Simulation summary

cubic CuMn₂O₄ [No. 227] / PBE / max. atomic moment 2.13 Bohr magnetons / saturation magnetisation μ_0M_s 0.83 T / Fermi-level spin polarization magnitude 91 % / magnetic energy difference ΔE = E_other − EFM (lowest-energy other order) 22 meV per magnetic atom
tetragonal Ca₂CoSi₂O₇ [No. 113] / r²SCAN+U / atomic volume 12.8 Å³/atom; vs observed: volume 12.87 Å³/atom (diffraction)